DFT results

Task: estimate the MACE-MPA-0 (machine-learned potential) result for Bi1 Li2 Nb1 O6 in R3, No. 146.
Answer: volume 12 A^3/atom

Task: estimate the DFT-PBEsol result for O6 Pb2 Sn1 Zr1 in Fm-3m, No. 225 (under an applied pressure of 7.5 GPa).
Answer: volume 13 A^3/atom

Task: estimate the HSEsol result for cubic CsPbBr<sub>3</sub>.
Answer: theoretical electronic band gap 2.4 eV

Q: What does DFT-r2SCAN give for CuAu-type In<sub>0.5</sub>Ga<sub>0.5</sub>As ((001) in-plane biaxial strain of +1.6%, no out-of-plane cell relaxation)?
A: The E<sub>strain</sub> is 5.525 meV/atom and the ⟨σ<sub>∥</sub>⟩ (tension positive) is 2.138 GPa.

Q: What does PBE+D4 give for Na2MgSi2O6 in R-3?
A: The conduction-band effective mass is 0.43 m_e.

Q: What does DFT (LDA) give for FeB-type TiSi in Pnma?
A: The E<sub>form</sub> is -0.9 eV/atom.
When it is measured, the formation enthalpy is -39.2 kcal/mol (298 K).

Q: What does DFT-PBEsol give for Ti2RuFeO6 in R3 (at 1.5 GPa)?
A: The volume strain ε<sub>V</sub> is -0.593 %.

Q: What does PET-OMat-S (machine-learned potential) give for Ca1 O24 Sr7 Ti8 in Pm-3m, No. 221 (+1% (111) biaxial strain)?
A: The volume is 12 A^3/atom.

Q: What does DFT-PBE give for N2 V1 W1 in Pmm2, No. 25 (+2.4% (001) biaxial strain)?
A: The volume is 10 A^3/atom.

Task: estimate the DFT-PBE result for a two-dimensional crystal of Hf1 Se2 (+1.6% in-plane uniaxial strain perpendicular to the shortest lattice vector).
Answer: EA 5.1 eV

Task: estimate the r2SCAN0 result for Cd1 K2 P2 Zn1 in P-6m2, No. 187.
Answer: theoretical direct band gap 1.975 eV

Q: What does DFT-PBEsol give for ordered Sc<sub>0.75</sub>Ga<sub>0.25</sub>N in P4/mmm, No. 123?
A: The arithmetic mean of the Voigt and Reuss shear moduli is 150.4 GPa, the Hill-averaged Young's modulus is 364.7 GPa, the stiffness matrix element C11 is 424.5 GPa, the stiffness matrix element C12 is 76.93 GPa, the stiffness matrix element C13 is 128.4 GPa and the stiffness matrix element C33 is 383.7 GPa.

Task: estimate the HSE06@PBE result for K2GeAs2 in Ibam.
Answer: theoretical direct band gap 1.579 eV

Q: What does DFT (LDA) give for Cu1 In1 O4 Sc2 in P-6m2, No. 187?
A: The volume is 13 A^3/atom.

Q: What does rev-vdW-DF2 give for a sheet of GeSb2Se4 (+0.75% biaxial strain in its plane) (remark: doubtful)?
A: The ionisation energy is 5.9 eV.

Task: estimate the rev-vdW-DF2 result for WMo3Te8 in P-6m2.
Answer: unit cell dimension a 3.535 Å, lattice parameter c 28.15 Å, density 8.137 g/cc and nearest-neighbor distance averaged over all atoms 2.733 Å

Task: estimate the DFT-PBE result for In1 Li1 S2 in P3m1, No. 156.
Answer: volume 24 A^3/atom
Experimentally, In1 Li1 S2 (Pna21) has a volume of 22.43 Å³/atom (diffraction).

Task: estimate the DFT-PBE result for Ge1 Re1 Ti1 in P-62m, No. 189 (+1% [11-20] uniaxial strain) (remark: doubtful: the k-mesh, or the interpolation on it, may be too coarse).
Answer: density of electronic states g(E) within roughly 0.2 eV on either side of the Fermi level 0.237 states/eV per atom

Task: estimate the DFT-r2SCAN result for cubic AgNbO<sub>3</sub>.
Answer: volume 12 A^3/atom
In the lab, AgNbO3 (Pbcm) shows a volume of 12.15 Å³/atom (292 K, diffraction).

Task: estimate the PBE0@PBE result for SnSi3Ge4 in Pmm2 (-1% biaxial strain in the (001) plane).
Answer: theoretical direct band gap 1.536 eV

Task: estimate the optB88-vdW result for Ba1 O6 Pb1 Zr2 in Pmm2, No. 25 (+1.5% (010) biaxial strain).
Answer: theoretical direct band gap 3.566 eV

Task: estimate the DFT-PBEsol result for Bi1 H2 O4 Y1 in Pm, No. 6 (remark: doubtful).
Answer: hole effective mass m<sub>h</sub>* harmonically averaged over directions 1.687 m_e

Q: What does DFT-PBEsol give for zinc-blende AlSb (+1.5% [001] uniaxial strain)?
A: The density is 4.214 g/cc, the nearest-neighbor distance averaged over all atoms is 2.670 Å, the min. Sb–1NN distance is 2.670 Å, the distance from antimony to the furthest atom in its first coordination sphere is 2.670 Å and the strain averaged over the two transverse directions is -0.482 %.
Experimentally, unstrained AlSb (cubic, F-43m) has a density of 4.26 g/cm³ (298 K).

Q: What does DFT-r2SCAN give for B1 La1 N1 Ni1 in P4/nmm, No. 129 (+2.4% (110) biaxial strain)?
A: The volume is 13 A^3/atom.
As measured, unstrained B1 La1 N1 Ni1 (P4/nmm) has a volume of 13.29 Å³/atom (diffraction).